DFT results

| formula | space group | method | remark | b-axis length [angstrom] | c-axis length [angstrom] | shortest O–X distance (X in the first shell) [angstrom] | measured |
|---|---|---|---|---|---|---|---|
| alpha-V2O5 | Pmmn | DFT (r2SCAN) | doubtful: two programs disagree under PBEsol | 11.52 | 4.373 | 1.573 | a = 11.512, b = 4.371, c = 3.564 Å (alpha, orthorhombic layered, Pmnm setting, X-ray diffraction, on the paper's own axes) |